MACE-MPA-0 (machine-learned potential) run on Cd2Be2S3Se [Amm2], at 2.5 GPa finished: average volume per atom = 19.7 Å^3/atom
rMS-RPBEl run on In3Al3NP5 [P3m1], uniaxially strained by +0.5% along [1-100] finished: average volume per atom = 21.8 Å^3/atom
DFT (PBEsol) run on AlGa4N4P [Cm] finished: average volume per atom = 12.6 Å^3/atom
HSE06 hybrid DFT run on SrLaAgSn [F-43m] finished: average volume per atom = 30.5 Å^3/atom
DFT (PBEsol) run on Ga5P2As2Sb [I-4m2] finished: average volume per atom = 22.7 Å^3/atom
PET-OMAD-S (machine-learned potential) run on CdZnO2 [P3m1] finished: average volume per atom = 13.9 Å^3/atom
revTPSS run on CaSnTe2 [P4/mmm], -1.5% isotropic strain within the (001) plane finished: average volume per atom = 31.2 Å^3/atom
HSE06 hybrid DFT run on CaPd3Au2 [Cmmm] finished: average volume per atom = 19.1 Å^3/atom
mBEEF run on CaCuAl [P-6m2] finished: average volume per atom = 21.8 Å^3/atom
OFR2 run on YRh2PtB [P4/mmm] finished: average volume per atom = 14.8 Å^3/atom
r2SCAN meta-GGA run on CdHg2ZnTe2S2 [Cm] finished: average volume per atom = 28.6 Å^3/atom
DFT-LDA run on M'-LuTaO4 finished: average volume per atom = 11.4 Å^3/atom [experiment: volume 11.92 Å³/atom (diffraction)]